{"formula": "niobium", "sg": "R-3m", "xc": "r²SCAN", "cell volume per atom [Å^3/atom]": 18.5, "experiment": "Nb (Im-3m): volume 18.07 Å³/atom (diffraction)"}
{"formula": "sulfur dioxide", "sg": "Aea2", "case": "pressure: 1 GPa", "xc": "r²SCAN+D3(BJ)", "harmonic average of the effective mass of holes over crystal directions [m_0]": 1.691}
{"formula": "Al2Ga3N4P", "sg": "R3m", "case": "uniaxial [0001] strain of +2.4%", "xc": "MS-B86bl", "density of states N(E) averaged over approximately EF ± 0.2 eV [states/eV per atom]": 0.073}
{"formula": "CaBaGeS4", "sg": "P2_1/m", "case": "uniaxial [100] strain of -2%", "xc": "r²SCAN", "calculated energy gap [eV]": 2.91}
{"formula": "C12H12Br2Cl2CuN2", "sg": "P-1", "xc": "LDA", "remark": "doubtful: it includes the strain energy of another functional's geometry", "heat of formation [eV per atom]": -0.18}
{"formula": "Ti2W3Si2C7", "sg": "R3m", "xc": "PET-OMat-S (machine-learned potential)", "bulk modulus K [GPa]": 195}
{"formula": "TiSi2O6", "sg": "C2", "case": "uniaxial [010] strain of +1.2%", "xc": "rSCAN", "harmonic average of the effective mass of holes over crystal directions [m_0]": 2.816}
{"formula": "Cd2Na2PSb", "sg": "R3m", "xc": "r²SCAN", "polycrystalline shear modulus in the Voigt-Reuss-Hill approximation [GPa]": 21.64, "isotropic Young's modulus in the Voigt–Reuss–Hill (VRH) scheme [GPa]": 55.54, "elastic stiffness constant C11 [GPa]": 67.52, "elastic stiffness constant C12 [GPa]": 32.18, "elastic stiffness constant C13 [GPa]": 26.56, "elastic stiffness constant C33 [GPa]": 78.35}